Formula & Symmetry & Theory & Result & experiment \\
\hline
Cl$_{6}$CrCs$_{2}$In & Fm-3m, No. 225 & r²SCANh & band gap by r2SCANh 1.62 eV; excess of the least direct gap over the band gap by r2SCANh 0.00 eV & - \\
CrNbO$_{6}$V & Pna2$_{1}$, No. 33 & r²SCANh & band gap by r2SCANh 1.80 eV; excess of the least direct gap over the band gap by r2SCANh 0.10 eV & - \\
chromium arsenate & I4$_{1}$md, No. 109 & r²SCANh & band gap by r2SCANh 1.64 eV & - \\
CuFe$_{2}$NaS$_{4}$ & Pc, No. 7 & r²SCANh & band gap by r2SCANh 1.60 eV & - \\
ordered K$_{0.5}$Na$_{0.5}$NiO$_{2}$ & C2/m, No. 12 & r²SCANh & band gap by r2SCANh 1.70 eV; excess of the least direct gap over the band gap by r2SCANh 0.25 eV & - \\
Ga$_{2}$MnNaO$_{5}$ & C2/m, No. 12 & r²SCANh & band gap by r2SCANh 3.47 eV; excess of the least direct gap over the band gap by r2SCANh 0.06 eV & - \\
As$_{2}$MnO$_{4}$ & P2$_{1}$, No. 4 & r²SCANh & band gap by r2SCANh 4.44 eV; excess of the least direct gap over the band gap by r2SCANh 0.00 eV & - \\
magnesiochromite (magnesium chromite) & - & r²SCANh & band gap by r2SCANh 4.18 eV; excess of the least direct gap over the band gap by r2SCANh 0.00 eV & MgCr2O4 (Fd-3m): band gap 3.47 eV (nanostructure, UV-vis absorbance) \\
spinel manganese chromite & - & r²SCANh & band gap by r2SCANh 3.43 eV; excess of the least direct gap over the band gap by r2SCANh 0.00 eV & band gap 2.5 eV (single crystal, 10 K, optical conductivity onset from reflectivity) \\
CuMoSe$_{2}$ & Cm, No. 8 & r²SCANh & band gap by r2SCANh 1.11 eV; excess of the least direct gap over the band gap by r2SCANh 0.00 eV & - \\
CrLi$_{2}$O$_{3}$ & C2/c, No. 15 & r²SCANh & band gap by r2SCANh 2.85 eV; excess of the least direct gap over the band gap by r2SCANh 0.06 eV & - \\
CrHO$_{4}$Si & Pm, No. 6 & r²SCANh & band gap by r2SCANh 4.56 eV; excess of the least direct gap over the band gap by r2SCANh 0.08 eV & - \\